Calculated properties

When C2H4N2S2 (space group P2_1/c, monoclinic) is calculated with vdW-DF2, the CBM effective mass is 1.20 m0.
We ran vdW-DF-C09 on ordered Ta0.5Nb0.5Mo4 (space group P4/m, tetragonal) and found that its density of states N(E) averaged over approximately EF ± 0.2 eV is 0.515 states/eV per atom.
When Os4Au5 (space group I4/mmm, tetragonal) is calculated with PET-OMat-S (machine-learned potential) (remark: without LO-TO splitting), the highest Γ-point phonon frequency is 229 1/cm.
We ran DFT-r2SCAN on FeGaIn (space group Pmmm, orthorhombic) (NM calculation) (remark: doubtful: it includes the strain energy of another functional's geometry) and found that its ΔE relative to the FM-initialized calculation is 248.2 meV per Fe atom.
When ZrRh6Al (space group P4/mmm) (+2% biaxial strain in the (001) plane) is calculated with DFT-PBEsol, the density of states N(E) averaged over approximately EF ± 0.2 eV is 0.805 states/eV per atom, the energy difference ΔE with respect to the unstrained lattice is 9.619 meV per atom and the avg. in-plane stress (+ = tension) is 5.389 GPa.
We ran DFT-PBEsol on MoRuCu (space group I4mm, tetragonal) and found that its formation enthalpy is 0.2 eV per atom.
When Al4B2N2As3P (space group P1, triclinic) (under 10 GPa pressure) is calculated with evGW0@r2SCAN, the absorption edge at α = 10 μm⁻¹ is 3.293 eV, the reflectance (589 nm) is 25.52 %, the index of refraction at 589 nm is 3.040, the imaginary refractive index (589 nm) is 0.062, the index of refraction at 193 nm is 2.967 and the imaginary refractive index (193 nm) is 2.552.
When HfS3 (space group Cmcm, orthorhombic) is calculated with DFT (LDA), the calculated band gap is 0.8 eV. Experiment gives HfS3 (P21/m) a band gap of 1.95 eV.
When YFeIrSi2 (space group I-4m2, tetragonal) (under biaxial strain of +2% in the (001) plane, other dimensions fixed) is calculated with DFT-r2SCAN, the density of states N(E) averaged over approximately EF ± 0.2 eV is 0.397 states/eV per atom, the energy difference ΔE with respect to the unstrained lattice is 15.63 meV per atom and the avg. in-plane stress (+ = tension) is 7.691 GPa.
We ran PET-OMat-S (machine-learned potential) on RbSbTe2 (space group R3m) and found that its Voigt–Reuss–Hill shear modulus is 12.09 GPa, its modulus of elasticity (Hill average) is 31.13 GPa, its elastic stiffness c11 is 39.52 GPa, its elastic stiffness c12 is 15.89 GPa, its elastic stiffness c13 is 17.34 GPa and its elastic stiffness c33 is 39.89 GPa.
We ran DFT-PBEsol on AgCuPdSn (space group Pmmm, orthorhombic) and found that its formation enthalpy is -0.2 eV per atom.
We ran r2SCAN0 on ScGaNb2O8 (space group P-1) (+4.5% biaxial strain in the (010) plane, other dimensions held) and found that its calculated lowest direct band-gap energy E_dir is 5.464 eV.
We ran DFT-HSE06 on MnTaSe3 (space group P2_1/m, monoclinic) (under 4 GPa pressure) and found that its net magnetic moment μ is 0.0 Bohr magnetons per atom.
When BiSbSi2O7 (space group C2, monoclinic) is calculated with GW (G0W0@r2SCAN), the calculated band gap is 3.9 eV.
When ScAgO2 (space group P6_3/mmc, hexagonal) is calculated with DFT-r2SCAN, the CBM effective mass is 0.59 m0.
When SnIn2Se2Te2 (space group I-4m2) is calculated with LAK, the density of states N(E) averaged over approximately EF ± 0.2 eV is 0.263 states/eV per atom.
We ran DFT-PBEsol on Ba2LaAcO4I2 (space group Amm2) and found that its median energy of optical excitations is 6.971 eV.
We ran DFT-PBEsol on Y2NOCl (space group P3m1, trigonal) and found that its average volume per atom is 17 Å^3/atom.
When InGaZnO4 (space group R3m, rhombohedral) is calculated with MACE-MPA-0+D3(BJ) (machine-learned potential), the formation enthalpy is -1.9 eV per atom.
We ran DFT-PBEsol on Sc2PdGa2 (space group P4/mbm, tetragonal) and found that its density of states N(E) averaged over approximately EF ± 0.2 eV is 0.624 states/eV per atom, its Voigt–Reuss–Hill shear modulus is 50.21 GPa, its modulus of elasticity (Hill average) is 130.0 GPa, its elastic stiffness c11 is 152.0 GPa, its elastic stiffness c12 is 116.8 GPa and its elastic stiffness c13 is 69.54 GPa.
We ran EAM (force field) on TaTiCo3Cu (space group R3m, rhombohedral) and found that its average volume per atom is 13 Å^3/atom.
When Ba2PtNiO6 (space group Fm-3m) is calculated with DFT-PBEsol (remark: doubtful), the average volume per atom is 12 Å^3/atom.
When Pd3Ni3GeSi5 (space group P4mm, tetragonal) (-3.6% [110] uniaxial strain) is calculated with SevenNet-l3i5 (machine-learned potential) (remark: doubtful: it relaxed to a cell whose proportions differ from the given one's by over 8%), the average volume per atom is 13 Å^3/atom.
When TiSi2-type TiGe2 (+1.5% [010] uniaxial strain) is calculated with optB88-vdW, the density of states N(E) averaged over approximately EF ± 0.2 eV is 0.374 states/eV per atom.